GGA-PBEsol predicts that ZrNbCN (R3m, no. 160) has a volume of 11.5 Å³/atom.
MACE-MPA-0 (machine-learned potential) predicts that V_W (q = 0) in WMoTe4 (P-6m2, no. 187) (supercell size: 24 atoms, reference: pure elements) (remark: doubtful: it includes the strain energy of another functional's geometry) has a defect formation energy of 1.46 eV.
MEAM (force field) predicts that Mn2Fe3 (Fmmm, no. 69) has a bulk modulus of 159 GPa. As measured, Mn2Fe3 (alloy, Fm-3m) has a bulk modulus of 123 GPa (293 K, ultrasonic pulse-echo overlap).
GGA-PBE predicts that the (001) surface of rock-salt ZrN (Fm-3m) (9.2 Å film) has a density of states within about 0.2 eV of the Fermi level of 0.447 states/eV per atom.
r²SCAN predicts that the (010) surface of Ta3CN2 (Imm2) (9.0 Å film) (remark: doubtful: it includes the strain energy of another functional's geometry) has a surface energy of 3.68 J/m2.
GGA-PBE predicts that rutile TiO2 (P42/mnm, no. 136) has a lattice constant a of 4.646 Å, a lattice constant c of 2.965 Å, a density of 4.144 g/cm³, a mean distance to the nearest neighbour of 1.959 Å and a shortest distance between two atoms of 1.959 Å. Experimentally, TiO2 (P42/mnm) has a = 4.59 Å (tP6) and a density of 4.25 g/cm³ (rutile).
GGA-PBE predicts that a (11-20)-oriented wurtzite BN surface (t_film = 5.1 Å) has a mean distance to the nearest neighbour of 1.466 Å, a distance between the film's outermost nuclei of 3.735 Å and a shortest distance between two atoms of 1.421 Å.
GGA-PBE predicts that Bi_Ge in SiGe (Imm2, no. 44) (on 1 of 16 sublattice sites) (remark: doubtful: it includes the strain energy of another functional's geometry) has a substitution energy of 1.28 eV.